Computed values

When a neutral Ti vacancy in TiReSi (#189) (27-atom host supercell) is calculated with AM05, the D(E) averaged from about 0.4 eV below to about 0.4 eV above E_F is 0.514 states/eV per atom.

When ZrMoSi (#69) is calculated with GGA-PBE, the minimum optical phonon frequency ω_min at the Γ point (imaginary modes negative) is 124.2 cm-1.

When the Ge₃SSeTe(010) surface (#8) (film thickness 4.0 Å) is calculated with HSE06@PBE, the E_vac − E_CBM is 3.68 eV.

When the (11-20) surface of KMgAs (P63mc) (8.9 Å film) is calculated with GGA-PBEsol, the valence band maximum below the vacuum level is 2.68 eV.

When the NiFe(100) surface (#12) (film thickness 8.1 Å) is calculated with r²SCAN, the vacuum work function is 4.92 eV.

When a two-dimensional structure of Bi₃SbSe₄Te₂ is calculated with WC, the E_vac − E_CBM is 4.99 eV.

When Pb₂Si₃Ge (#187) is calculated with PET-OMat-S (machine-learned potential), the bulk modulus K is 47 GPa.

We ran DFT-LDA on a two-dimensional structure of VSnSe₄ (#10) (number of layers: 2) and found that its vacuum work function is 5.60 eV.

When the NaLiSe(110) surface (#216) (film thickness 13.8 Å) is calculated with HSE06@PBE (remark: doubtful: the cells may differ in a second way, such as a distortion that only some of them made, so their differences needn't come from the stated change), the computed minimum direct energy gap is 3.116 eV.

When Mo on the Nb site in Nb₂CP MAX phase (substituted fraction x = 1/16) is calculated with rev-vdW-DF2 (remark: doubtful: it includes the strain energy of another functional's geometry), the ΔE_sub is 1.29 eV.

When the (110) surface of InGaN2 (I-42d) (5.1 Å film) is calculated with HSE06@PBE, the E_vac − E_CBM is 4.57 eV.

We ran DFT-LDA on a neutral Mo vacancy in rutile MoO₂ (#136) (24-atom cell, O-rich growth conditions) (remark: doubtful: it includes the strain energy of another functional's geometry) and found that its ΔE_f is -5.73 eV.

We ran GGA-PBEsol on the GeTi₂O₆(001) surface (#5) (film thickness 11.9 Å) and found that its E_vac − E_CBM is 3.64 eV.

We ran WC on the MnFe₅(100) surface (#12) (film thickness 3.4 Å) and found that its net spin moment is 2.41 μB per atom.

We ran HSE06@PBE on a two-dimensional structure of alpha-SnSe (number of layers: 4) and found that its computed VBM–CBM gap is 1.18 eV. Experiment gives SnSe (alpha phase, Pnma) a band gap of 1.4 eV (few layers, film, 6 layers, 4.2 K, scanning tunneling spectroscopy).

We ran GFN1-xTB (tight binding) on Ag5Cl3IBr (Imm2) and found that its V/N is 23.8 Å3/atom.

When a neutral Ga vacancy in Ti₄GaC₂Bi (#187) (32-atom host supercell) is calculated with GGA-PBE, the D(E) averaged from about 0.4 eV below to about 0.4 eV above E_F is 0.622 states/eV per atom.

We ran r²SCAN on Hg substituting for Ag (next to 9 Ag, 1 Bi, 3 Sb and 1 Sr) in SrAg4SbBi (R3m) (1 in 16) and found that its D(E) averaged from about 0.4 eV below to about 0.4 eV above E_F is 0.190 states/eV per atom.

We ran r2SCAN+SOC on the TaW₂N₃(112̄0) surface (#187) (film thickness 4.4 Å) and found that its D(E) averaged from about 0.2 eV below to about 0.2 eV above E_F is 0.636 states/eV per atom.

When the (100) surface of Pb2CdAs2 (Cmc21) (4.5 Å film) is calculated with GGA-PBE, the valence band maximum below the vacuum level is 3.93 eV.

We ran r²SCAN on the KCdSb(100) surface (#129) (film thickness 19.2 Å) and found that its valence band maximum below the vacuum level is 3.34 eV.

When a neutral S vacancy (site 8 of 8) in SnHfNb2S8 (P3m1) (48-atom cell, from the pure elements) is calculated with PBE+D3(BJ), the ΔE_f is 1.75 eV.

We ran PET-MAD-S 1.6 (machine-learned potential) on a sheet of Al5GaSe6 (remark: doubtful: the cell and its end members may not have kept one structure) and found that its mixing energy relative to isostructural GaSe and AlSe sheets is -3.900 meV per atom.

We ran GGA-PBE on a neutral F vacancy in AgHF₂ (#166) (52-atom cell, chemical potentials of the pure elements) and found that its ΔE_f is 3.74 eV.